Calculated properties

1. α-Zr, external pressure of 1.5 GPa: DFT-PBEsol volume 22 Å^3/atom; vs observed: Zr (P63/mmc) at ambient pressure: volume 23.28 Å³/atom (diffraction)